| crystal | symmetry | system | method | remark | result | expt. |
|---|---|---|---|---|---|---|
| RuCaO4 | I4_1/a | +1% biaxial strain in (001), no Poisson relaxation | r2SCAN0 | - | net spin moment 0.00 μB per atom | - |
| TaPt6Sn | P4/mmm | - | WC | doubtful: it includes the strain energy of another functional's geometry | E_form -0.55 eV atom⁻¹ | - |
| Al2Mo3Nb3 | R32 | - | SCAN | - | volume per atom 16.2 Å³ per atom | - |
| Al3CuAs2Se2 | P-4m2 | - | r2SCAN+D3(BJ)-ATM | - | directionally averaged hole effective mass (harmonic mean) 0.499 m_e | - |
| ordered BaRhSi1.5Ge1.5 | C2 | - | DFT (PBEsol) | - | E_form -0.63 eV atom⁻¹ | - |
| ordered GaP0.4As0.6 | Imm2 | - | vdW-DF-C09 | - | computed minimum vertical band gap 1.013 eV | GaP0.4As0.6 (alloy, F-43m): band gap = 1.91 eV (300 K) |
| RhYSi | P4/nmm | - | r2SCAN meta-GGA | - | volume per atom 18.8 Å³ per atom | - |
| Li2BeSiTe4 | I-4 | at 6 GPa | DFT (PBEsol) | doubtful | total (electronic + ionic) dielectric constant 9.0 | - |
| CoCs2ClF5 | I4mm | - | r2SCAN meta-GGA | doubtful: the run may have ended in a false, metastable or unconverged electronic or spin state | ρ 3.913 g/cc; mean distance to the closest neighbouring atom 2.208 Å; lattice parameter along the a axis 6.781 Å; c 8.400 Å; mean nearest-neighbour distance of F 1.853 Å; mean nearest-neighbour distance of Cl 2.353 Å | - |
| ordered AgCuAl2.5In1.5 | Fmm2 | - | r2SCAN+SOC | - | volume per atom 19.0 Å³ per atom | - |
| Mg5CaP4 | P-3m1 | - | HSE06 hybrid DFT | - | computed E_g 1.95 eV | - |
| V2Ta3 | I4/mmm | - | r2SCAN meta-GGA | - | ρ 13.23 g/cc; mean distance to the closest neighbouring atom 2.726 Å; lattice parameter along the a axis 3.179 Å; c 16.02 Å; mean bond length between the V site and its 8 nearest neighbours 2.734 Å | - |
| YBaB2O6 | R-3 | - | HSE06 hybrid DFT | - | E_form -2.75 eV atom⁻¹ | - |
| RuSi | Pnma | - | HSE06 hybrid DFT | - | computed E_g 0.00 eV | RuSi (P213): band gap = 0.31 eV (activated resistivity) |
| SnCrO2 | P6_3/mmc | +0.75% isotropic strain within the (11-20) plane | DFT (PBEsol) | doubtful: the average over energy may be far from the value at the Fermi level itself, and can even change the other way | electronic density of states near the Fermi level (within about 0.2 eV) 0.149 states/eV per atom; spin polarization ratio near the Fermi energy 33.28 % | - |
| BaLi2Na2P2 | R-3m | - | DFT (PBEsol) | without LO-TO splitting | maximum zone-center phonon frequency (no LO-TO splitting) 356 cm^-1 | - |